{"formula": "GeBiSbS4", "sg": "I-4m2", "xc": "DFT (PBEsol)", "lowest zone-centre optic mode frequency (negative when imaginary) [cm-1]": -118.7}
{"formula": "In3GaSe4", "sg": "P3m1, no. 156", "xc": "PET-OMat-S+D3(BJ) (machine-learned potential)", "cell volume per atom [Å^3/atom]": 28.2}
{"formula": "zinc-blende CdS", "sg": "F-43m", "xc": "DFT (PBE)", "cell volume per atom [Å^3/atom]": 26.2, "measured": "volume = 24.81 Å³/atom (diffraction)"}
{"formula": "GeF2", "sg": "P212121", "xc": "DFT (LDA)", "theoretical smallest direct gap [eV]": 4.235}
{"formula": "CdHgZn3Te5", "sg": "Cc, no. 9", "xc": "HSE06+D3(BJ)", "theoretical electronic band gap [eV]": 1.54}
{"formula": "Ga2AlP3", "sg": "P3m1", "case": "on the lattice of Ga2AlAs3", "xc": "PET-OMAD-S+D3(BJ) (machine-learned potential)", "elastic stiffness constant C44 [GPa]": 37.47}
{"formula": "zirconium germanate (ZrGeO4)", "sg": "P-4m2, no. 115", "xc": "DFT (LDA)", "formation energy per atom [eV atom⁻¹]": -2.69}
{"formula": "copper gallium sulfide (CuGaS2)", "sg": "P4/mmm, no. 123", "case": "ε_[001] = -2.4%, uniaxial", "xc": "PBE+D3(BJ)", "cell volume per atom [Å^3/atom]": 15.3, "measured": "unstrained CuGaS2 (I-42d): volume = 18.72 Å³/atom (diffraction)"}